First-principles data

r2SCAN meta-GGA gives HgCd2Mg3Te6 (Cm) a conduction-band effective mass of 0.14 m₀.

r2SCAN meta-GGA gives Mg7Se5Te2 (R3m) a conduction-band effective mass of 0.22 m₀.

HSE06 hybrid DFT predicts that SiGe (P-4m2) has a volume of 21.3 Å³/atom.

SevenNet-l3i5 (machine-learned potential) predicts that ZnPbSTe (I-4m2) has a formation enthalpy of -0.29 eV atom⁻¹.

HSE06 hybrid DFT gives CuCrTa2 (P4/mmm) a lowest Γ-point phonon frequency excluding acoustic modes (imaginary reported as negative) of 96.41 cm⁻¹.

PET-OMat-S (machine-learned potential) predicts that AlNiCo2 (Fm-3m) (-0.8% strain applied along the [111] axis) has an energy difference ΔE with respect to the unstrained lattice of 0.837 meV/atom and a uniaxial stress (+ tensile, − compressive) of -2.997 GPa.

r2SCAN meta-GGA predicts that PdSe2 (Pa-3) (+3.6% shear strain between [110] and [001]) has a mean nearest-neighbour distance of 2.462 Å, a minimum first-shell distance around Pd of 2.591 Å and a maximum first-shell bond length around palladium of 2.646 Å.

rVV10 gives C8H10N14O4 (P-1) (remark: doubtful) a conduction-band effective mass of 5.02 m₀.

DFT-LDA predicts that PdPtSi2 (Fm-3m) has a density of electronic states g(E) within roughly 0.2 eV on either side of the Fermi level of 0.315 states/eV per atom and an average electron speed at the Fermi level of 9.279 10⁵ m/s.

In experiments on unstrained Bi2O2Se (I4/mmm), the hole mass is 2.41 m_e (single crystal, longitudinal, ARPES). HSE06 hybrid DFT gives Bi2O2Se (I4/mmm) (+1.5% [001]/[100] shear strain) (remark: doubtful) a directional harmonic mean hole mass ⟨1/mh*⟩⁻¹ of 0.459 m₀.

r2SCAN meta-GGA predicts that Ag12In3Bi (Im-3m) has a calculated energy gap of 0.00 eV.

M11-L gives Na2ZnCdAs2 (P-4m2) a directional harmonic mean hole mass ⟨1/mh*⟩⁻¹ of 0.287 m₀.